DFT results

TiO2 in Fm-3m, on the lattice of ZrO2 by LDA -> electron effective mass 0.84 m_0 [expt.: unstrained TiO2 (anatase, I41/amd): electron mass 1 m_e (smallest effective mass, slightly oxygen-deficient)]
lithium sulfide in Fm-3m by PBEsol+D3(BJ) -> volume per atom 15 Å^3/atom [expt.: volume 15.62 Å³/atom (diffraction)]
tin dioxide in P3_221 by SCAN -> theoretical energy gap 2.2 eV [expt.: SnO2 (rutile, P42/mnm): band gap 3.6 eV (single crystal)]
GeBi2Sb2Te7 in P3m1 by r²SCAN -> direction-averaged hole mass m_h (harmonic mean) 0.056 m_0
CoCu2 in Fm-3m by RPBE -> volume per atom 15 Å^3/atom
WSiO4 in I-4m2 by PBEsol -> formation energy -2.0 eV/atom
germanium selenide, two-dimensional (2D) nanosheet, +0.75% uniaxial strain along the shortest lattice vector by revTPSS -> theoretical energy gap 1.0 eV
ordered AlSb0.25As0.75 in P-43m, at the lattice parameters of Ga4SbAs3 by HSEsol -> theoretical energy gap 1.3 eV
intermetallic Hf3Zr3AlPb in R-3 by SevenNet-l3i5 (machine-learned potential) -> elastic stiffness c44 38.95 GPa, VRH Poisson's ratio 0.392, longitudinal acoustic velocity (polycrystalline average) 3.620 km s⁻¹, polycrystalline shear wave velocity 1.524 km s⁻¹, θ_D from the mean sound velocity 184.4 K
CaCoNiAs2 in I-4m2 by AM05 -> total magnetic moment per atom 0.2 Bohr magnetons per atom
titanium bismuth aluminum oxide (TiBiAl2O6) in P4/mmm by LDA -> theoretical energy gap 0.0 eV
magnesium chromium iridium carbide (Mg2CrIr5C2) in P4/mbm by PBE -> largest atomic spin magnetic moment 2.490 μB
InGaS2 in P63mc, on the lattice of InGaSe2 by LDA -> theoretical E_g (direct) 0.493 eV
rhombohedral germanium telluride, under biaxial strain of -1.5% in the (0001) plane by PBEsol -> volume per atom 26 Å^3/atom [expt.: unstrained GeTe (Fm-3m): volume 27.27 Å³/atom (diffraction)]
ZrAlCN in P4/mmm, under biaxial strain of -0.75% in the (001) plane by PBEsol -> volume per atom 11 Å^3/atom
HfGeO4 in P-4m2 by PBEsol -> frequency of the lowest Γ-point optical mode (negative values denote imaginary frequencies) -69.18 1/cm